Calculated properties

Sn2CSi5 (Cmm2) was studied in LDA, where its mean atomic volume equals 19.9 Å³/atom.
rock-salt ZnS (Fm-3m) was studied in PBEsol, where its mean atomic volume equals 16.2 Å³/atom. When ZnS (8-layer polytype, P63mc) is measured, the volume is 19.71 Å³/atom (diffraction).
WReO6 (P4/mmm) was studied in PBEsol, where its mean atomic volume equals 13.5 Å³/atom.
Within PBE, TaCrN2 (P-6, No. 174) is found to have a mean atomic volume of 10.3 Å³/atom.
Within PBEsol, LaZrC4 (C2/m, No. 12) is found to have a mean atomic volume of 13.3 Å³/atom.
Within RPBE, hexagonal Na3P (P63/mmc) is found to have a mean atomic volume of 24.7 Å³/atom. As measured, it has a volume of 23.32 Å³/atom (165 K, diffraction).
Within PET-MAD-S 1.6 (machine-learned potential), InGa4AlSb6 (P3m1) is found to have a mean atomic volume of 30.0 Å³/atom.
Within PBE, Ga3AlAs4 (P3m1) is found to have a mean atomic volume of 23.7 Å³/atom.
rock-salt LuSe (Fm-3m) was studied in PBE, where its mean atomic volume equals 22.4 Å³/atom. When it is measured, the volume is 21.67 Å³/atom (diffraction).
Within PBE+U, GdPt2C (P6222, No. 180) is found to have a mean atomic volume of 16.7 Å³/atom.
Within r2SCAN, rutile FeF2 (P42/mnm) (+1% biaxial strain in the (001) plane) is found to have a mean atomic volume of 12.1 Å³/atom. Measurements on unstrained FeF2 (P42/mnm) find a volume of 12.17 Å³/atom (diffraction).
Cr2CoGa (Fm-3m, No. 225) (under an applied pressure of 6 GPa) was studied in RPBE, where its mean atomic volume equals 12.7 Å³/atom.
Ta2O5 (Pmm2, No. 25) (under uniaxial strain of -1.2% in the [010] direction) was studied in PBEsol, where its mean atomic volume equals 12.3 Å³/atom. In the lab, unstrained Ta2O5 (Pmmm) shows a volume of 12.73 Å³/atom (diffraction).
Sn2VSe3Te3 (P3m1, No. 156) was studied in PBE+D3(BJ), where its mean atomic volume equals 25.6 Å³/atom.
Within PBE, HfZrW2P4 (Pmm2, No. 25) (-1.5% biaxial strain parallel to (010)) is found to have a mean atomic volume of 16.0 Å³/atom.
IrNi3Ge2Si2 (Pm, No. 6) (+4.5% biaxial strain parallel to (100)) was studied in PET-OMat-S (machine-learned potential), where its mean atomic volume equals 14.2 Å³/atom.
Within revPBE, VWO5 (I4mm) is found to have a mean atomic volume of 17.1 Å³/atom.
Mg6LaPd (Amm2, No. 38) (under an applied pressure of 1.5 GPa) was studied in PBE, where its mean atomic volume equals 23.0 Å³/atom.
Within revPBE, SrAg4Bi2 (R-3m, No. 166) is found to have a mean atomic volume of 26.3 Å³/atom.
PdCdInZn (P4mm, No. 99) was studied in PBEsol, where its mean atomic volume equals 17.5 Å³/atom.
2H-LiNbS2 was studied in PBE, where its mean atomic volume equals 16.0 Å³/atom. In the lab, LiNbS2 (P63/mmc) shows a volume of 15.49 Å³/atom (diffraction).
Within MACE-MPA-0 (machine-learned potential), InAg3O2 (Cmme) is found to have a mean atomic volume of 19.4 Å³/atom.
Within r²SCAN+rVV10, Pb2Sn2TeSSe2 (P4/mmm, No. 123) is found to have a mean atomic volume of 28.6 Å³/atom.
Y3In2AlN6 (P4mm) was studied in PBE, where its mean atomic volume equals 13.4 Å³/atom.